Simulation summary

trigonal IrFe<sub>4</sub>Ta (space group P3m1, No. 156) by r2SCAN meta-GGA → volume 13.3 A^3/atom
monoclinic HgMg<sub>11</sub>Sc (space group C2/m, No. 12), element: Sc by r2SCAN, harmonic → r2SCAN frequency of the lowest optical mode at Γ (negative values denote imaginary frequencies) 38 cm-1, r2SCAN wavenumber of the highest optical mode at Γ excluding the non-analytical term 363 cm-1, softest cell-doubling zone-boundary phonon in r2SCAN (imaginary frequencies given as negative) 29 cm-1, wavenumber of the largest imaginary mode at the r²SCAN level (written as negative, 0 if absent) 0 cm-1, maximum phonon wavenumber at the r2SCAN level 372 cm-1, average phonon frequency ⟨ω⟩ calculated with r2SCAN 174 cm-1
ZrS3 (space group P21/m) by HSE06 hybrid DFT → calculated minimum vertical gap between the valence and conduction bands 2.06 eV, calculated band gap including spin-orbit coupling 1.97 eV; vs lab value: smallest direct gap = 2.57 eV (ZrSe3 type, single crystal, E perpendicular to b, optical absorption), optical gap = 2.17 eV (monoclinic, single crystal, optical transmission)
tetragonal Ca<sub>4</sub>OF<sub>6</sub> (space group P4<sub>2</sub>/nmc, No. 137) by r2SCAN meta-GGA → volume 14.4 A^3/atom
TaNiTe5 (space group Cmcm) by r2SCAN+rVV10 → volume 26.7 A^3/atom
cubic TiBaO<sub>3</sub> (space group Pm-3m, No. 221), (211) surface plane by r2SCAN meta-GGA → surface energy σ 0.93 J/m^2
hexagonal LiBC (space group P6<sub>3</sub>/mmc, No. 194) by HSE06+D3 → net spin moment 0.00 μB/atom
triclinic Ru<sub>15</sub>MgY<sub>16</sub>O<sub>48</sub> (space group P-1, No. 2) by r2SCAN meta-GGA → density 6.77 g/cm3, decomposition energy ΔE<sub>d</sub> (compound minus competing phases) 72 meV per atom, cohesive energy per atom 6.22 eV/atom
trigonal ZrMgLi (space group P-3m1, No. 164) by r2SCAN meta-GGA → net spin moment 0.00 μB/atom
orthorhombic Ga<sub>6</sub>Ra<sub>5</sub>O<sub>14</sub> (space group Cmc2<sub>1</sub>, No. 36), (001) surface plane by r2SCAN meta-GGA (remark: may be polar) → surface energy σ 0.89 J/m^2
orthorhombic GaZn<sub>3</sub>Sr<sub>4</sub> (space group Pmm2, No. 25), (001) surface plane by RPBE (remark: relaxed again to a c axis 8% longer than its try's) → N adsorption energy (RPBE) -0.47 eV
rhombohedral Bi<sub>3</sub>Sb (space group R3m, No. 160) by r2SCAN+rVV10 → crystal elongation from the Wulff construction 1
tetragonal SnTiO<sub>3</sub> (space group I4/m, No. 87) by HSE06 hybrid DFT → calculated band gap E<sub>g</sub> 2.57 eV; vs lab value: SnTiO3 (R-3): band gap = 1.82 eV (powder, diffuse reflectance)
triclinic PbZn<sub>15</sub>Ge<sub>16</sub>As<sub>8</sub>P<sub>24</sub> (space group P1, No. 1), (1-11) surface plane by r2SCAN meta-GGA → surface energy σ 0.82 J/m^2
AlZr3N2 (space group P63/mmc), (20-21) surface by r2SCAN+rVV10 (remark: perhaps lowered by a distortion) → surface energy σ 2.00 J/m^2
orthorhombic Cd<sub>3</sub>TeS<sub>2</sub> (space group Fdd2, No. 43) by HSE06 hybrid DFT → calculated band gap E<sub>g</sub> 1.63 eV
BaIr2O6 (space group P-31m) by r2SCAN meta-GGA → maximum local magnetic moment 0.40 μB, saturation magnetic polarisation J<sub>s</sub> 0.00 T, magnitude of the spin polarisation of the Fermi-level density of states 0.00 %, min(E<sub>non</sub>-FM) − E<sub>FM</sub> -13 meV per magnetic atom
orthorhombic ZnBaOS (space group Cmcm, No. 63) by r2SCAN meta-GGA → ΔE<sub>f</sub> -2.06 eV/atom
orthorhombic SrTeO<sub>4</sub> (space group Pbcn, No. 60) by DD-r2SCANH with spin-orbit coupling → calculated band gap E<sub>g</sub> 6.12 eV
SmZn2Ga2 (space group I4/mmm), (001) surface by RPBE (remark: on (001), C next to Sm, H to Ga and Sm) → activation barrier E<sub>a</sub> for dissociating gaseous CH<sub>4</sub> on the surface, calculated with the RPBE functional 1.21 eV, E<sub>TS</sub> for CH<sub>4</sub> dissociation in RPBE 1.21 eV, final-state energy E<sub>FS</sub> for CH<sub>4</sub> dissociation (adjacent fragments, RPBE) 0.63 eV
Th(SeO3)2 (space group P21/c) by r2SCAN meta-GGA → net spin moment 0.00 μB/atom
tetragonal IrGaO<sub>4</sub> (space group I4<sub>1</sub>md, No. 109) by r2SCAN meta-GGA → net spin moment 0.00 μB/atom
perovskite CaZrS3 (space group Pnma) by HSE06 hybrid DFT → calculated band gap E<sub>g</sub> 2.03 eV
orthorhombic MnHf<sub>24</sub>Si<sub>15</sub> (space group Imm2, No. 44) by GGA-PBEsol (remark: the magnetic order is undecided) → net spin moment 0.00 μB/atom
wurtz-stannite CdCu<sub>2</sub>SiSe<sub>4</sub>, neutral Cu-site vacancy (V<sub>Cu</sub>) by r2SCAN meta-GGA → change in net spin moment caused by a single vacancy 0.00 μB
Al2SeS2 (space group I41md) by r2SCAN+rVV10 → B<sub>0</sub> 34 GPa
monoclinic BiRhSb (space group P2<sub>1</sub>/c, No. 14), (001) surface plane by r2SCAN meta-GGA → electron work function 4.46 eV
tetragonal Ga<sub>2</sub>TeS<sub>2</sub> (space group I4<sub>1</sub>md, No. 109), (103) surface plane by r2SCAN meta-GGA → surface energy σ 0.57 J/m^2
hexagonal GaInO<sub>3</sub> (space group P6<sub>3</sub>/mmc, No. 194) by r2SCAN meta-GGA → ε<sub>∞</sub> (r2SCAN) 4.09
Ag2MgSnSe4 (space group I-42m) by HSE06 hybrid DFT → calculated band gap E<sub>g</sub> 1.02 eV
monoclinic Ga<sub>2</sub>Sr<sub>3</sub>As<sub>4</sub> (space group C2/c, No. 15) by r2SCAN+rVV10 → density 4.86 g/cm3, decomposition energy ΔE<sub>d</sub> (compound minus competing phases) -7 meV per atom, cohesive energy per atom 3.74 eV/atom; vs lab value: density = 4.847 g/cm³ (single crystal, 200 K, calculated from X-ray cell)
moissanite-6H (SiC), Si-site Zn (Zn<sub>Si</sub>) by the study of a defect (r2SCAN, against HSE06's band edges) → defect formation energy E<sub>f</sub> (E<sub>F</sub> at midgap, most favorable chemical potentials) 3.60 eV, formation energy of the defect on its preferred site (Fermi level at midgap, most favourable chemical potentials) 3.57 eV